First-principles data

With RPBE, we obtain for In2Al2P3As [R3m] a hole effective mass (harmonic mean over directions) of 0.233 m₀. Calculations on LaYO3 [P3m1, #156] (under uniaxial strain of -2% in the [0001] direction) with DFT (PBEsol) yield an E_strain of 1.979 meV/atom and an axial stress under uniaxial loading (tensile positive) of -1.967 GPa. Calculations on wurtzite CdSe [P63mc] with SevenNet-l3i5 (machine-learned potential) yield a volume of 30.0 Å³ per atom. Experiment gives it a volume of 28.05 Å³/atom (diffraction). Calculations on ordered Mg2Si0.5Ge0.5 [P4/mmm, #123] (under uniaxial strain of +3% in the [100] direction) with PET-MAD-S 1.6+D3(BJ) (machine-learned potential) yield a lowest zone-center optical phonon frequency (negative if imaginary) of 143.3 1/cm. Calculations on hexagonal CsMgCl3 [P6_3/mmc, #194] with DFT-LDA yield a volume of 25.9 Å³ per atom. Calculations on K2Sb2ZrS6 [P-3, #147] with MACE-MPA-0 (machine-learned potential) yield an isotropic shear modulus μ (Hill approximation) of 12.77 GPa, a Young's modulus (Voigt–Reuss–Hill average) of 33.26 GPa, a single-crystal elastic constant C11 of 58.89 GPa, a single-crystal elastic constant C12 of 23.64 GPa, a single-crystal elastic constant C13 of 13.44 GPa and a single-crystal elastic constant C33 of 41.29 GPa. With r2SCAN meta-GGA, we obtain for ThHg2 [P6_3/mmc, #194] ((10-10) biaxial strain, ε = -3.6%) a lowest zone-center optical phonon frequency (negative if imaginary) of 58.87 1/cm. With DFT (PBE), we obtain for orthorhombic PtSi ((001) biaxial strain, ε = +3%) a N(E) within ~0.2 eV of E_F of 0.246 states/eV per atom, an E_strain of 20.42 meV/atom and a mean in-plane stress (negative in compression) of 6.633 GPa. Calculations on klockmannite CuSe [P6_3/mmc, #194] ((0001) biaxial strain, ε = +1.6%) with DFT (PBEsol) yield a volume of 19.9 Å³ per atom. As measured, unstrained CuSe (P63/mmc) has a volume of 19.31 Å³/atom (diffraction). Calculations on ordered InSe0.5S0.5 [P-6m2, #187] (+2% biaxial strain parallel to (0001), zero out-of-plane strain) with rev-vdW-DF2 yield an E_strain of 5.915 meV/atom and a mean in-plane stress (negative in compression) of 1.627 GPa. With DFT (PBEsol), we obtain for ordered In0.5GaAl0.5O3 [Cm, #8] ((010) biaxial strain, ε = -0.75%) an E_strain of 1.463 meV/atom and a mean in-plane stress (negative in compression) of -2.480 GPa. Calculations on ZnSiN2 [P3m1, #156] (at 6 GPa) with DFT (PBE) yield a theoretical minimum direct band gap of 0.774 eV.